Crystal  Symmetry  experiment  Functional  Lattice parameter along the a axis [Å]  Length of lattice vector c [Å]  Calculated density [g cm⁻³]  Average distance from each atom to its closest neighbor [Å]  Mean interatomic distance between hafnium and its 8 nearest neighbouring atoms [Å]
tetragonal HfGeO4  I41/a, tetragonal  a = 4.862, c = 10.497 Å  DFT-PBE  4.888  10.59  8.269  1.851  2.203